Task: estimate the DFT (PBEsol) result for Pt2B (No. 70).
Answer: formation energy -0.25 eV per atom

Task: estimate the HSE03 result for a Mn-for-Ru substitution in NiRuSrO6 (No. 149) (25% Mn).
Answer: net spin moment of the cell 7 μB and largest spin moment on one atom 2.152 μB

Task: estimate the PET-OMat-S (machine-learned potential) result for a Hf-for-Mg substitution in zinc-blende MgSe (1 in 27).
Answer: substitution energy 2.31 eV

Measurements on WO3 (hexagonal, P6/mmm) find a band gap of 2.74 eV (nanostructure, UV-vis diffuse reflectance).
Q: What does DD-RSH-CAM give for hexagonal WO3 (No. 191)?
A: The computed widest gap near the Fermi level is 2.232 eV and the computed gap between filled and empty levels is 2.232 eV.

Task: estimate the EV93 result for a (101) slab of NaPoSe2 (No. 141) (5.3 Å film).
Answer: computed band gap 0.00 eV

Q: What does MS1 give for a Si-for-Al substitution (site 5 of 6) in Al3N2P (No. 8) (1 in 36)?
A: The computed widest gap near the Fermi level is 0.480 eV and the computed gap between filled and empty levels is 0.000 eV.

Q: What does mBEEF give for a neutral Al antisite on the Sb site (6-fold site) in AlIn5As3Sb3 (No. 38) (24-atom cell)?
A: The density of states within about 0.4 eV of the Fermi level is 0.384 states/eV per atom.

Task: estimate the PBEsol+DMFT result for GaCoV2 (No. 123).
Answer: largest lasting moment of a d shell in the paramagnet 0.434 μB and largest instantaneous moment of a d shell 1.890 μB